[vdW-DF3-opt2] europous fluoride (Fm-3m): length of lattice vector a = 5.799 Å [measured: a = 5.808 Å (fluorite type (C1))]
[DFT-r2SCAN] Cs2W3O12Te (P6_3): enthalpy of formation = -2.2 eV per atom
[revTPSS] Fe4O5 (Cmcm): spin moment per Fe atom = 3.53 μB, spin moment per O atom = 0.18 μB
[r²SCANh] gadolinium ferrite perovskite: elastic constant C33 = 311 GPa, elastic constant C44 = 95.9 GPa, elastic constant C66 = 120 GPa
[HSE06+D3] rock-salt BaS (Fm-3m): compression modulus = 49 GPa [measured: bulk modulus = 55.6 GPa]
[r²SCAN0] orthorhombic samarium orthochromite (remark: 4f levels left out): theoretical band-gap energy = 6.0 eV
[rev-vdW-DF2] body-centered cubic molybdenum: net spin moment = 0.0 μB/atom
[r²SCAN+D4] GaV4S8 (F-43m): compression modulus = 85 GPa [measured: bulk modulus = 116.3 GPa (single crystal, 295 K, single-crystal synchrotron X-ray diffraction in a diamond anvil cell)]